Calculated properties

Q: What does evGW0@r2SCAN give for SnS2O8 in C2/m (at 1 GPa)?
A: The calculated lowest direct bandgap is 6.422 eV.

Task: estimate the B1WC result for BaBiCuSe3 in Cmcm.
Answer: calculated band gap 1.98 eV

Q: What does r2SCAN give for TiNiCu2 in P21/m (+0.5% biaxial strain in the (001) plane)?
A: The longest Ni bond length in the first coordination shell is 2.841 Å and the ε⊥ (normal to the (001) plane) is -0.405 %.

Task: estimate the r2SCAN result for ScGaInYN4 in Pm.
Answer: isotropic aggregate VS 2.984 km s⁻¹ and θD from elastic constants 406.7 K

Q: What does HSE06 give for CaLaCuAsP in Cm?
A: The calculated lowest direct bandgap is 1.456 eV.

Q: What does r2SCAN give for CdGa2 in I4/mmm?
A: The bulk modulus K is 57 GPa.

When unstrained PbO2 (P42/mnm) is measured, the volume is 13.88 Å³/atom (diffraction).
Q: What does r2SCAN give for β-lead(IV) oxide in P4_2/mnm (+2% (001) biaxial strain)?
A: The average volume per atom is 14.5 Å³/atom.

Task: estimate the optB88-vdW result for V2SiGe in Fm-3m (pressurized to 12 GPa).
Answer: average volume per atom 13.0 Å³/atom

Task: estimate the SCAN result for Nb3Ta2Mo4 in P-3m1.
Answer: calculated band gap 0.00 eV

Q: What does LDA+U+SOC give for CmCl3 in P6_3/m (strained +3.6% in shear between [11-20] and [1-100])?
A: The magnetic moment per atom is 1.65 Bohr magnetons per atom.

Q: What does r2SCAN give for zirconium dioxide (ZrO2) in Pca2_1 (+1.5% (010) biaxial strain) (remark: doubtful)?
A: The electron effective mass is 1.30 m_0.

Q: What does r2SCAN give for PbGe2Se3 in P2_1/m (remark: doubtful: it includes the strain energy of another functional's geometry)?
A: The E_f is -0.22 eV/atom.

Task: estimate the HSE06 result for W3Ir in Pm-3n.
Answer: average volume per atom 15.4 Å³/atom

Measurements on Nb2O5 (phase not stated) find a band gap of 3.4 eV (approximate).
Task: estimate the AM05 result for R-niobium(V) oxide in C2/m.
Answer: calculated band gap 2.34 eV

Q: What does LDA give for Nb3MoRu2 in P4/mmm (+1.5% strain applied along the [001] axis)?
A: The average volume per atom is 15.6 Å³/atom.

Task: estimate the LDA result for CaLiGe in P6_3/mmc (using the CaZnGe cell parameters).
Answer: mean density of states in a window of roughly ±0.2 eV centred on EF 0.890 states/eV per atom

Task: estimate the PET-MAD-S 1.6 (machine-learned potential) result for Sc6IrTeSe in P-62c.
Answer: average volume per atom 21.1 Å³/atom

Q: What does r2SCAN give for MgCdZn4Te6 in P3m1?
A: The E_f is -0.63 eV/atom.

Q: What does MACE-MPA-0 (machine-learned potential) give for KLiSeO4 in Imm2 (Imm2 ordering)?
A: The average volume per atom is 21.6 Å³/atom.

Q: What does LDA give for FeNi6Ge in P4/mmm (remark: doubtful: it includes the strain energy of another functional's geometry)?
A: The E_f is -0.18 eV/atom.

Q: What does r2SCAN give for LaNi2AsN in Cmcm?
A: The longest Ni bond length in the first coordination shell is 1.955 Å.

Measurements on NaTaO3 (orthorhombic perovskite, Pnma) find a formation enthalpy of -1378 kJ/mol (powder, 298 K, oxide melt solution calorimetry with thermochemical cycle).
Q: What does PBEsol give for cubic sodium tantalum oxide?
A: The E_f is -2.71 eV/atom.

Task: estimate the PBEsol result for PbIn2SnO6 in R-3.
Answer: electron effective mass 0.28 m_0

Q: What does PBEsol give for perovskite LaNiO3 in R-3c (+1.2% strain applied along the [1-100] axis)?
A: The ΔE vs. the undeformed cell is -0.020 meV/atom and the longitudinal stress in uniaxial tension (+) or compression (−) is 1.194 GPa.

Task: estimate the EAM (force field) result for L12 titanium trialuminide (-3% axial strain along [110] at fixed cross-section).
Answer: ΔE vs. the undeformed cell 11.22 meV/atom and longitudinal stress in uniaxial tension (+) or compression (−) -7.684 GPa

Q: What does HSE06 give for HfGeN2O in Cc?
A: The calculated band gap is 4.84 eV.

Task: estimate the SG4 result for Pt2ZrS3Te3 in P3m1 (using the Hf2ZrS3Te3 cell parameters).
Answer: mean density of states in a window of roughly ±0.2 eV centred on EF 0.400 states/eV per atom

When As2S3 (amorphous) at ambient pressure is measured, the refractive index is 2.415.
Q: What does HSE06+D3(BJ) give for anorpiment (arsenic(III) sulfide) in P-1 (pressurized to 1 GPa)?
A: The threshold energy for strong absorption (10 per micrometer) is 3.230 eV, the reflectance R at λ = 589 nm is 23.14 %, the refractive index at 589 nm is 2.854, the imaginary part of the refractive index at 589 nm is 0.000, the refractive index at 193 nm is 2.371 and the imaginary part of the refractive index at 193 nm is 2.021.

Task: estimate the HSE06 result for GeSi7C2 in Imm2.
Answer: average volume per atom 15.7 Å³/atom

Q: What does r2SCAN give for CaCoZn3 in Pm-3m?
A: The average volume per atom is 18.8 Å³/atom.

Q: What does optB86b-vdW give for URhGa5 in P4/mmm (+1.6% strain applied along the [100] axis)?
A: The mean density of states in a window of roughly ±0.2 eV centred on EF is 0.631 states/eV per atom.

Q: What does PET-OMat-S (machine-learned potential) give for Co5Al6 in Immm?
A: The average volume per atom is 12.5 Å³/atom.